DFT results

CrCoPt2 (P4/mmm) by r²SCAN => maximum local spin moment 3.158 μB
YAgSe2 (P-421m) by r2SCAN+D3(BJ) => formation energy -1.4 eV atom⁻¹
Sc₃AlSi₂ (scandium aluminum silicide) (Immm) by HSE06 => mean atomic volume 19 Å³/atom
corundum V2O3 (R-3c), +2% biaxial strain in the (11-20) plane, other dimensions held by optB88-vdW => calculated electronic band gap 0.0 eV [measured: unstrained V2O3 (C2/c): band gap 0.6 eV (at an unstated temperature)]
Sc₂HfZn₆ intermetallic (P6/mmm) by r²SCAN => lattice parameter along the a axis 7.457 Å, c-axis lattice parameter 3.147 Å, calculated density 7.240 g/cm³, mean distance to the closest neighbouring atom 2.634 Å
SnPtO4 (I41md) by r²SCAN => calculated electronic band gap 1.3 eV
AsSn₂Te (R-3m) by SCAN+rVV10 => density of states within about 0.2 eV of the Fermi energy 0.546 states/eV per atom
TiNb2Si2 (P4/mbm) by r²SCAN => formation energy -0.8 eV atom⁻¹